formula & space group & system & theory & remark & result & experimental value \\
\hline
3C-silicon carbide & F-43m, cubic & +2% [110] uniaxial strain & GFN1-xTB (tight binding) & - & calculated band gap 1.8 eV & unstrained SiC (3C, F-43m): band gap = 2.2 eV (bulk) \\
BeZnS2 & P3m1 & - & DFT (PBE) & - & formation energy -0.9 eV per atom & - \\
L10 AuCu & P4/mmm & - & DFT (PBEsol) & - & resistivity times mean free path, ρλ (in the basal plane) 7.836 10⁻¹⁶ Ω m²; resistivity times mean free path, ρλ (along c) 8.574 10⁻¹⁶ Ω m² & - \\
Ni$_{3}$Sn$_{2}$S$_{2}$ & R-3m, rhombohedral & at the lattice parameters of Rh$_{3}$Sn$_{2}$S$_{2}$ & DFT (PBEsol) & - & resistivity from phonons at 300 K (in the basal plane) 75.71 μΩ cm; resistivity from phonons at 300 K (along c) 140.9 μΩ cm; electron-phonon coupling constant λ 0.576; electrons' mean free path at 300 K 5.295 nm & unstrained Ni3Sn2S2 (R-3m): resistivity = 40 μΩ cm (polycrystal, 98% dense, 300 K, Linseis LSR3-800) \\
ordered AlP$_{0.5}$Sb$_{0.5}$ & P-4m2, tetragonal & at 1 gigapascals & DFT (PBEsol) & doubtful & electron effective mass 0.26 electron masses & - \\
HfVCSi & P4/mmm, tetragonal & - & DFT (PBEsol) & - & density of states within about 0.2 eV of the Fermi level 0.652 states/eV per atom; mean Fermi velocity 3.100 10⁵ m/s; shear modulus (Hill average) 84.86 GPa; Young's modulus (Hill average) 216.9 GPa; elastic constant C11 255.2 GPa; elastic constant C12 136.1 GPa & - \\
sodium hydride & Fm-3m, cubic & at 3 gigapascals & DFT (PBEsol) & - & calculated band gap 3.8 eV & - \\
K$_{4}$H$_{3}$F & Pm-3m, cubic & - & DFT (PBEsol) & - & longitudinal speed of sound in a polycrystal 4.498 km/s; transverse speed of sound in a polycrystal 2.690 km/s; elastic Debye temperature 323.9 K & - \\
gallium nitride & - & - & DFT (PBEsol) & - & lowest optical phonon at the zone centre (negative if imaginary) 136.1 cm⁻¹; mean lattice thermal conductivity at 300 K 227.9 W/(m K); lattice thermal conductivity across the c axis at 300 K 227.0 W/(m K); mean lattice thermal conductivity at 300 K with a single isotope of each element 308.9 W/(m K) & thermal conductivity = 240 W/(m K), thermal conductivity = 2 W/(cm K) (single crystal, 1e+18 carriers per cm³, in the basal plane, 298 K, n-type, laser flash) \\
ordered Zn$_{0.75}$Cd$_{0.25}$O & Pm-3m, cubic & - & DFT (PBEsol) & doubtful & density of states within about 0.4 eV of the Fermi level 0.032 states/eV per atom & - \\
ordered Na$_{0.5}$Li$_{1.5}$O & Pn-3m, cubic & - & PET-OMAD-S (machine-learned potential) & - & volume 10 Å³ per atom & - \\
Ti3CN2 & I4/mmm & - & PET-OMat-S (machine-learned potential) & - & formation energy -1.5 eV per atom & - \\
Ta$_{2}$WN$_{3}$ & P-6, hexagonal & - & DFT (r2SCAN) & - & elastic constant C33 616.9 GPa; elastic constant C44 164.6 GPa; Drude plasma energy (mean over directions) 4.251 eV; Drude plasma energy (in the basal plane) 4.416 eV; Drude plasma energy (along c) 3.899 eV; resistivity times mean free path, ρλ (mean over directions) 13.74 10⁻¹⁶ Ω m² & - \\
HfPtSi & F-43m, cubic & biaxially strained by +2.4% in the (001) plane & DFT (PBEsol) & - & hole mass (harmonic mean over directions) 0.392 m_e; shear modulus (Hill average) 67.37 GPa; Young's modulus (Hill average) 177.0 GPa; energy relative to the unstrained cell 14.39 meV/atom; mean in-plane stress, positive in tension 5.264 GPa & - \\
AuCu3-type ScGa$_{3}$ & - & biaxially strained by -1.5% in the (111) plane & DFT (PBE) & doubtful & mean Fermi velocity 6.204 10⁵ m/s & - \\
aluminum nitride & F-43m, cubic & - & WC & - & calculated band gap 3.2 eV & band gap = 5.34 eV (zincblende) \\